How well do first-principles methods describe C4H8N2O5 (P21/c)?

Volume
- calculated, r2SCAN+rVV10: 8.44 Å³/atom
- expt.: 9.16 Å³/atom (210 K, diffraction)
- expt.: 9.14 Å³/atom (216 K, diffraction)
- expt.: 9.04 Å³/atom (150 K, diffraction)